Compound; Space group; Case; experiment; Method; Remark; Result
KGa₂Te₆Cl₉; P1; -; -; r2SCAN+rVV10; -; "crystal density 3.51 g/cm3; energy above the convex hull of competing phases 51 meV per atom; cohesive energy (E_coh) 2.86 eV/atom"
TlPd₂TiO₅; Cmmm; -; -; r2SCAN; the magnetic order is undecided; net magnetic moment μ 0.01 μB per atom
Ruddlesden-Popper Sr2TiO4; I4/mmm; -; -; AFQMC on cohesion (with the RPA's size correction); -; "AFQMC atomization energy per atom 5.99 eV/atom; relative correlation contribution to the cohesive energy 37 %"
Ti3NbP5; R3m; -; -; r2SCAN+rVV10; -; "crystal density 4.42 g/cm3; energy above the convex hull of competing phases 163 meV per atom; cohesive energy (E_coh) 5.35 eV/atom; electronic density of states at the Fermi level N(E_F) 0.57 per eV per atom"
Sc3FeC4; Immm; -; volume 11.16 Å³/atom (293 K, diffraction); r2SCAN; -; V/N 11.2 Å³ per atom
ZnScInSe₄; P2₁/m; -; -; r2SCAN+rVV10; -; net magnetic moment μ 0.00 μB per atom
Y₂CoVN₄; C2/m; -; -; HSE06; the magnetic order is undecided; "maximum local magnetic moment 2.00 μB; spontaneous magnetization 0.12 T; magnetic energy difference ΔE = E_other − E_FM (lowest-energy other order) 0.0 meV per magnetic atom"
AlF₃; P4₁2₁2; -; -; r2SCAN; -; net magnetic moment μ 0.00 μB per atom
Ba₃Fe₂Sc₂As₂O₅; I4/mmm; -; -; r2SCAN; -; "maximum local magnetic moment 2.99 μB; spontaneous magnetization 0.00 T; magnetic energy difference ΔE = E_other − E_FM (lowest-energy other order) -335 meV per magnetic atom"
BaMn₃FeF₁₁; R3c; -; -; HSE06; -; formation energy from the elements -3.06 eV/atom
Ta₂SiO₇; P2₁; -; -; r2SCAN+rVV10; -; formation energy from the elements -3.08 eV/atom
Pb₃CdZn₂O₆(OH)₆; Pnc2; -; -; r2SCAN+rVV10; -; "shear modulus 55 GPa; Young modulus 144 GPa"
Cs₈Pb₃Sn₂S₄; P1; (001) slab; -; r2SCAN+rVV10; -; surface formation energy 0.25 J m⁻²
YFe₂BeSi; I4mm; -; -; r2SCAN; -; "maximum local magnetic moment 2.37 μB; spontaneous magnetization 0.00 T; magnitude of the spin polarisation P at the Fermi energy 0.00 %; magnetic energy difference ΔE = E_other − E_FM (lowest-energy other order) -15 meV per magnetic atom"
Ca₂NiCoN₂; P4₂/mnm; -; -; PBEsol; -; formation energy from the elements -0.72 eV/atom
diamond (C); -; -; band gap 5.6 eV (diamond, 0 K); r2SCAN; -; computed band gap 4.36 eV